Computed values

* CsVO3 [Pbcm]: DFT-PBEsol cell length a 5.416 Å, lattice parameter b 12.168 Å, unit-cell parameter c 5.766 Å; vs experimental value: a = 5.393, b = 12.249, c = 5.786 Å (diffraction, on the paper's own axes)
* B2 cesium bromide: AM05 modulus of elasticity in shear (isotropic) 6.90 GPa, Young's modulus (isotropic average) 17.4 GPa, Poisson's ratio (polycrystalline average) 0.258, c11 27.0 GPa, c12 4.5 GPa, c13 4.5 GPa; vs experimental value: shear modulus = 8.8 GPa (cubic, 293 K, polycrystal average from single-crystal data), Young's modulus = 22 GPa, Poisson's ratio = 0.266 (CsCl structure, polycrystal, 298 K, Voigt-Reuss-Hill average of single-crystal constants, from single-crystal elastic constants), C11 = 30.63 GPa (CsCl type, single crystal, 298 K, adiabatic), C12 = 8.3 GPa (CsCl structure, 298 K, adiabatic)
* lead sesquioxide [No. 14]: PBE+D3 formation energy -1.01 eV/atom; vs experimental value: formation enthalpy = -491.7 kJ/mol (298 K)
* silicon pyrophosphate [No. 205]: revPBE+D3 cell length a 7.680 Å; vs experimental value: a = 7.48 Å (K6_1 type)
* cubic sodium chlorate: HSEsol ε(0) 5.2; vs experimental value: static permittivity = 5.9
* NaCl-type lithium hydride: DFT (r2SCAN) binding energy per atom relative to free atoms 2.42 eV/atom; vs experimental value: cohesive energy = 467.56 kJ/mol, or 2.423 eV per atom (298.15 K, atomisation enthalpy at 298 K)
* L12 ZrRh₃: BLYP bulk modulus 186 GPa
* manganese niobium oxide (Mn₄Nb₂O₉) [No. 165]: revPBE mean atomic volume 12.0 A^3/atom; vs experimental value: volume = 11.74 Å³/atom (diffraction)
* L12 YPt₃: DFT (r2SCAN) cell length a 4.100 Å; vs experimental value: a = 4.075 Å (ordered Cu3Au type)
* tetragonal dimanganese antimonide: optB86b-vdW formation energy 0.05 eV/atom; vs experimental value: formation enthalpy = -27.6 kJ/mol (powder, 298 K, high-temperature direct synthesis calorimetry)
* D024 ZrPd₃, at the r2SCAN geometry: RPA (remark: from hcp Zr) formation energy -0.89 eV/atom; vs experimental value: formation enthalpy = -338 kJ/mol
* barium lanthanum indium sulfide (BaLa₂In₂S₇) [No. 55]: hybrid DFT (HSE06) mean atomic volume 24.7 A^3/atom